Simulation summary

Task: estimate the PBEsol result for CoCu(11-20) surface in R-3m, #166 (film thickness 4.9 Å).
Answer: WF 4.53 eV

Q: What does RPBE give for the (010) surface of mohite (dicopper tin trisulfide) (film thickness 17.5 Å)?
A: The electron affinity (EA) is 4.63 eV.

Q: What does PBE give for the (010) surface of ZrGeO4 in Cmmm (16.9 Å film)?
A: The surface energy is 0.99 J m⁻².

Task: estimate the revPBE+D3(BJ) result for a 2D form of 6R-lead iodide (3 layers thick).
Answer: ionization energy 6.03 eV

Q: What does HSE06 give for NaCdP in P6_3mc, #186?
A: The calculated largest energy gap near the Fermi level is 0.898 eV and the calculated energy gap between occupied and unoccupied states is 0.898 eV.

Task: estimate the vdW-DF-cx result for VPtSe2Te2 in Cm (remark: doubtful: it includes the strain energy of another functional's geometry).
Answer: ΔEf -0.38 eV per atom

Task: estimate the PBEsol result for Au3CuSn4(10-10) surface in P-3m1, #164 (film thickness 3.7 Å).
Answer: DOS within ~0.2 eV of EF 0.476 states/eV per atom

Q: What does optB88-vdW give for WSTe in P6_3mc, #186?
A: The calculated E_gap is 0.50 eV.

Task: estimate the HSE06@PBE result for the (110) surface of MgZnO2 in P4/mmm (8.4 Å film).
Answer: calculated direct gap Eg,dir 4.497 eV
Experiment gives MgZnO2 (alloy, P63mc) a band gap of 4.5 eV (film).

Task: estimate the AM05 result for Fe6AlInC2 in Fm-3m, #225.
Answer: average volume per atom 10.6 Å^3/atom

Task: estimate the PBE+D3 result for CdSnGe2O7 in C2, #5.
Answer: calculated E_gap 1.99 eV

Task: estimate the PBE result for Hf3Zr in P-6m2, #187.
Answer: min. optical phonon freq. at Γ (imag. as negative) 53.16 cm⁻¹

Q: What does LDA give for CSi11 in C2 (remark: doubtful: it relaxed to a cell whose proportions differ from the given one's by over 8%)?
A: The electron effective mass is 0.34 m₀.

Task: estimate the revPBE result for neutral antisite Sn on the Mn sublattice in ilmenite-type manganese metastannate (supercell of 40 atoms).
Answer: calculated largest energy gap near the Fermi level 1.023 eV and calculated energy gap between occupied and unoccupied states 1.023 eV

Task: estimate the PBE result for beta-silicon nitride(0001) surface (film thickness 7.3 Å).
Answer: calculated E_gap 1.88 eV
As measured, bulk Si3N4 (amorphous) has a band gap of 5.0 eV (298 K).

Q: What does r2SCAN+rVV10 give for the (100) surface of titanium orthosilicate (TiSiO4) in Cmmm, #65 (film thickness 12.6 Å) (remark: doubtful: it includes the strain energy of another functional's geometry)?
A: The surface energy is 1.11 J m⁻².